AlGaIn2Sb4 (P3m1)
functional: SevenNet-0 (machine-learned potential)
bulk modulus K: 40 GPa

HfO6Pb2Sn (Pmm2)
functional: DFT-PBEsol
unit-cell edge length a: 4.109 Å
lattice parameter b: 5.772 Å
c lattice constant: 5.864 Å
ρ: 9.643 g/cm³
mean NN distance: 2.104 Å

B4Co3LaO12 (R32)
functional: DFT (LDA)
electron band mass: 1.74 m_e

GaHgSe2 (I-42m)
functional: DFT-PBE
ρ: 6.896 g/cm³
mean NN distance: 2.628 Å
unit-cell edge length a: 6.900 Å
c lattice constant: 8.664 Å
mean first-shell distance ⟨R⟩ for the Hg site: 3.139 Å

WNbO4 (P-6m2)
functional: PBE+D3(BJ)
ρ: 7.924 g/cm³
mean NN distance: 2.058 Å
unit-cell edge length a: 2.892 Å
c lattice constant: 9.857 Å
average distance from the Nb site to its 6 nearest neighbors: 2.054 Å

H2HfO6Sb2 (P-3m1)
functional: PBE+D3(BJ)
ρ: 5.103 g/cm³
mean NN distance: 1.820 Å
unit-cell edge length a: 5.980 Å
c lattice constant: 5.464 Å

4H-SiC (P63mc), started as P63mc (form 1)
functional: GFN1-xTB (tight binding)
energy per atom referenced to the R3m structure: 2.34 meV/atom

O3SnZr (Pm-3m), keeping the PbZrO3 lattice
functional: DFT-HSE06
theoretical bandgap energy: 2.7 eV

HfNbN2 (P4/mmm)
functional: DFT-r2SCAN
elastic constant C33: 613.3 GPa
elastic constant C44: 109.8 GPa
isotropic Poisson ratio (VRH): 0.285
v_L (polycrystal): 6.762 km/s
transverse wave speed c_T in a polycrystalline solid: 3.708 km/s
Debye characteristic temperature from elastic data: 549.4 K

PtS5SeSn2 (P3m1)
functional: PBE+D3(BJ)
directional harmonic mean hole mass ⟨1/m_h*⟩⁻¹: 1.096 m_e

Br2H2K2Sr (P4/mmm), at p = 2 GPa
functional: r2SCAN+D3(BJ)
relative change in volume ΔV/V_0: -12.25 %

WC-type MoN (P-6m2)
functional: DFT-PBE
density of states within about 0.2 eV of the Fermi energy: 0.559 states/eV per atom
average Fermi velocity: 6.159 10⁵ m/s
energy per atom referenced to the P63/mmc structure: 86.17 meV/atom

β-N4Sn3
functional: PET-MAD-S 1.6 (machine-learned potential)
remark: without LO-TO splitting
highest phonon wavenumber at q = 0 (without LO–TO splitting): 755 cm^-1

Ga4SSe2Te (R3m)
functional: DFT-r2SCAN
remark: doubtful
electron band mass: 0.14 m_e

GaN2Y (P3m1), ε_biax = -1.2% in the (0001) plane
functional: DFT-PBE
remark: doubtful: it includes the strain energy of another functional's geometry
strain-induced change in total energy: 6.295 meV/atom

Pd (Fm-3m), +0.5% uniaxial strain along [111]
functional: RPBE
average volume per atom: 16 Å³ per atom
expt.: unstrained Pd (Fm-3m): volume = 14.75 Å³/atom (diffraction)

MoNb2Se8W (Imm2)
functional: GFN1-xTB (tight binding)
average volume per atom: 19 Å³ per atom

BrClV (Cm), at p = 1.5 GPa
functional: PBE+D3(BJ)
magnetization M: 0.0 μB/atom

Li2Pd7Pt7 (Cm)
functional: PET-OMat-S (machine-learned potential)
average volume per atom: 15 Å³ per atom

GeSiO4 (P63), at 12 GPa
functional: DFT-r2SCAN
average volume per atom: 14 Å³ per atom

BiRuO3 (R3c), -1.5% uniaxial strain along [0001]
functional: DFT-PBEsol
avg. transverse strain ε_T: 0.364 %

PtSe4Ti (P2/m)
functional: DFT (LDA)
remark: doubtful
density of states within about 0.2 eV of the Fermi energy: 0.298 states/eV per atom

BaS3V (P63/mmc)
functional: DFT-PBEsol
unit-cell edge length a: 6.607 Å
c lattice constant: 5.595 Å
ρ: 4.467 g/cm³
mean NN distance: 2.547 Å
d_min(S–first shell): 2.358 Å
d_max from S to its first coordination shell: 2.358 Å
expt.: a = 6.72, c = 5.61 Å (hexagonal, 298 K), density = 4.28 g/cm³ (hexagonal, X-ray diffraction)

Ga2MnS4, nanosheet, both in-plane lattice constants changed by +0.75%
functional: DFT-PBE
mean NN distance: 2.354 Å
thickness t measured between outermost atomic centres: 9.139 Å
d_min(Mn–first shell): 2.320 Å
d_max from Mn to its first coordination shell: 2.430 Å

HgMn3Te4 (P-3m1), collinear AFM, moments changing sign from one (10-10) plane to the next
functional: DFT-PBE
density of states within about 0.4 eV of the Fermi energy: 0.639 states/eV per atom
highest spin magnetic moment among all atomic sites: 3.517 μ_B
ΔE vs. FM start: 32.31 meV per Mn atom

InSbTe3 (Cm), at 0.5 GPa
functional: rev-vdW-DF2
theoretical bandgap energy: 0.0 eV

As3Ga4P (Pmm2)
functional: GFN1-xTB (tight binding)
Debye characteristic temperature from elastic data: 290.2 K

SSeTe2W2 (P3m1), at p = 0.5 GPa
functional: DFT (LDA)
directional harmonic mean hole mass ⟨1/m_h*⟩⁻¹: 0.943 m_e

CdPbTe2 (P4/mmm), at p = 1.5 GPa
functional: SCAN
average volume per atom: 30 Å³ per atom

Bi4IO4P (C2/m), ε_biax = +2% in the (010) plane
functional: DFT-PBEsol
d_max from Bi to its first coordination shell: 2.438 Å
lattice strain perpendicular to the (010) planes: -1.167 %

SnSiC2 (P-4m2), on the lattice of GeSiC2
functional: r2SCAN+rVV10
electron band mass: 0.29 m_e

InGaNSb (R3m)
functional: MACE-MPA-0 (machine-learned potential)
bulk modulus K: 55 GPa